Calculated properties

1. Ag3VO4 in C2/c: r2SCAN meta-GGA V/N 14.7 A^3/atom [observed: volume = 14.55 Å³/atom (153 K, diffraction)]
2. Rb2CuMnCl6 in Cmcm: r²SCAN+U+rVV10 net magnetic moment μ 0.40 μB per atom
3. FeRb$_{3}$O$_{4}$ in No. 112: DFT (PBE) net magnetic moment μ 0.00 μB per atom
4. FeTiO3 in C2/c: r²SCAN+U enthalpy of formation -2.54 eV atom⁻¹ [observed: FeTiO3 (R-3): formation enthalpy = -1235.5 kJ/mol, or -2.5609 eV/atom (298 K)]
5. LaRb$_{3}$F$_{6}$ in No. 146: HSE06 hybrid DFT calculated band-gap energy 7.96 eV
6. KCsTe in No. 216: r2SCAN meta-GGA net magnetic moment μ 0.00 μB per atom
7. YV4Fe8 in I4/mmm: r2SCAN meta-GGA enthalpy of formation -0.04 eV atom⁻¹
8. V$_{2}$RuO$_{6}$ in No. 136, transition: Curie: r²SCAN+U fit to orders, Monte Carlo Curie temperature T$_{C}$ by total-energy mapping 105 K